Computed values

When MoPt5 (Cm) (+2% biaxial strain in the (001) plane) is calculated with MEAM (force field), the cell volume per atom is 15.2 Å3/atom. When tetragonal Cs3Na2Br5 (I4/mmm) is calculated with PBE (remark: without LO-TO splitting), the highest Γ-point phonon frequency is 144 cm⁻¹. We ran HSE06@PBE on alpha-cristobalite-like carbon dioxide (P41212) and found that its calculated Eg^dir is 9.191 eV. We ran PBEsol on orthorhombic GeSb2Se2Te2 (Imm2) (at 1 gigapascals) and found that its cell volume per atom is 27.9 Å3/atom. When hexagonal Co2PI (P-6m2) (at 10 gigapascals) is calculated with revTPSS, the density of electronic states g(E) within roughly 0.2 eV on either side of the Fermi level is 0.676 states/eV per atom and the ⟨vF⟩ is 3.340 10⁵ m/s. When trigonal InGaAlN3 (P3m1) is calculated with SCAN, the cell volume per atom is 10.0 Å3/atom. We ran r2SCAN on rock-salt copper monochloride and found that its cell volume per atom is 16.5 Å3/atom. In experiments on CuCl (P63mc), the volume is 21.25 Å³/atom (diffraction). We ran PBE on a sheet of phosphorus(III) iodide and found that its average nearest-neighbor distance is 2.805 Å, its thickness excluding van der Waals radii is 3.250 Å, its cell parameter a is 7.097 Å and its average distance from the P site to its 6 nearest neighbors is 2.805 Å.